DFT results

When orthorhombic Nb₃N₅ (Cmcm, orthorhombic) is calculated with r²SCAN, the ΔEf is -1.1 eV/atom.

When monoclinic Na₃GeTeSe₂ (P2₁/c, monoclinic) is calculated with r²SCAN+rVV10, the theoretical band gap Eg is 2.0 eV.

When Ni8Cu3Ga4Ge4 (Amm2) is calculated with r²SCAN, the atomic volume is 13 Å³ per atom.

When monoclinic AlLiSi₂As₄ (Pc, monoclinic) is calculated with r²SCAN, the ΔEf is -0.4 eV/atom.

We ran OFR2 on Ti2BiAs (P63/mmc) and found that its atomic volume is 20 Å³ per atom.

We ran r²SCAN+rVV10 on tetragonal SnBe₂Ge₂As₂Te (P4̄m2, tetragonal) and found that its theoretical band gap Eg is 0.2 eV.

When trigonal BiMgLi₇ (0001) (P3m1, trigonal) is calculated with RPBE, the adsorption energy of intact N₂ (RPBE) is -0.52 eV.

When monoclinic HfPdF₈ (C2/c, monoclinic) is calculated with r²SCAN+rVV10, the magnetization M is 0.0 μB/atom.

When monoclinic In₂Mo₆Ta₂Zr₄Mg₄C₉ (C2/m, monoclinic) is calculated with r²SCAN, the atomic volume is 14 Å³ per atom.

When triclinic ordered Mg₀.₅Zn₀.₅GaAlTeSe₃ (P1, triclinic) is calculated with r²SCAN+rVV10, the volumetric mass density is 4.60 g/cm3, the formation energy with respect to competing phases is 38 meV per atom and the energy of cohesion is 3.57 eV/atom.

When triclinic SnPbK₂Br₂Cl₄ (111̄) (P1, triclinic) is calculated with r²SCAN+rVV10, the E_surf is 0.2 J m-2.

When r-boron monosulfide (R3̄m, rhombohedral) is calculated with HSE06, the theoretical direct band gap is 4.28 eV.

We ran r²SCAN on monazite-type yttrium phosphate and found that its bulk modulus is 136 GPa. As measured, YPO4 (zircon, I41/amd) has a bulk modulus of 149 GPa (300 K, synchrotron powder XRD).

When rhombohedral ZnErTlS₃ (R3m, rhombohedral) is calculated with HSE06 (remark: 4f levels left out), the theoretical direct band gap is 2.76 eV and the theoretical SOC-corrected band gap is 1.97 eV.

When H2TeO4 (P21/c) is calculated with r²SCAN+D4, the exfoliation energy is 20.2 meV Å⁻².

When NaCaAu2As2 (P-6m2) is calculated with r²SCAN, the ΔEf is -0.7 eV/atom.

We ran r²SCAN on rhombohedral Sn₂RhNiCo₂Mn₂ (R3m, rhombohedral) and found that its bulk modulus is 164 GPa.

When cubic hafnium pyrovanadate (Pa3̄, cubic) is calculated with r²SCAN+U, the magnetization M is 0.0 μB/atom.

When tetragonal Zr₅Ge₄ (P4/m, tetragonal) is calculated with r²SCAN, the atomic volume is 21 Å³ per atom.

We ran r²SCAN+U on kagome-staircase manganese orthovanadate (remark: the magnetic order is undecided) and found that its largest local moment is 4.16 Bohr magnetons, its magnetization is 0.38 T and its energy gain of the FM state over the most stable alternative spin configuration is -18 meV per magnetic atom. Measurements on it find an ordered moment of 4 μB (for Mn, 3.04 K, neutron powder diffraction).

We ran r²SCAN on rhombohedral Ir₂Co₁₁ (R3̄m, rhombohedral) and found that its volumetric mass density is 11.35 g/cm3, its energy of cohesion is 5.04 eV/atom and its Fermi-level density of states is 0.72 per eV per atom.

When monoclinic PdCd₇Ag₁₆Si₈Se₂₄S₈ (Cm, monoclinic) is calculated with r²SCANh, the ΔEf is -0.5 eV/atom.

When monoclinic SrGeSi₅N₈ (Cm, monoclinic) is calculated with HSE06, the ΔEf is -1.1 eV/atom.

When trigonal Au₂Ir₃Ta (0001) (P3̄m1, trigonal) is calculated with r²SCAN, the work function Φ is 5.0 eV.

When monoclinic Mg₅Pb₅Ag₈Li₂S₂₀ (201) (C2, monoclinic) is calculated with r²SCAN+rVV10, the E_surf is 0.5 J m-2.

When rhombohedral TaScPbCaO₆ (R3, rhombohedral) is calculated with r²SCAN, the volumetric mass density is 7.27 g/cm3, the formation energy with respect to competing phases is 27 meV per atom and the energy of cohesion is 6.42 eV/atom.

We ran vdW-DF-cx on rhombohedral BeBi₁₂CaTe₂₁ (R3, rhombohedral) and found that its magnetization M is 0.0 μB/atom.

When cubic titanium trialuminide is calculated with PBEsol, the volumetric mass density is 3.47 g/cm3, the formation energy with respect to competing phases is 35 meV per atom and the Fermi-level density of states is 0.59 per eV per atom. Measurements on TiAl3 (D0_22, I4/mmm) find a density of 3.45 g/cm³.

When monoclinic UO₂(SO₄) (uranyl sulfate) (C2/m, monoclinic) is calculated with HSE06, the theoretical band gap Eg is 4.8 eV.

When tetragonal GaFe₉Ge₂ (P4/mmm, tetragonal) is calculated with r²SCAN, the atomic volume is 12 Å³ per atom.

We ran r²SCAN on Mg2PtAu (P4/mmm) and found that its shear modulus of elasticity is 35 GPa and its Young's modulus is 95 GPa.

We ran an estimate of Ce³⁺'s light (r²SCAN+U ΔSCF and a learned potential's force constants) on monoclinic YGdRb₂O₄ (P2/m, monoclinic) and found that its Ce(III) luminescence Stokes shift (est.) is 0.30 eV and its predicted full width at half maximum of each of the two Ce³⁺ emission sub-bands at 300 K is 237 meV.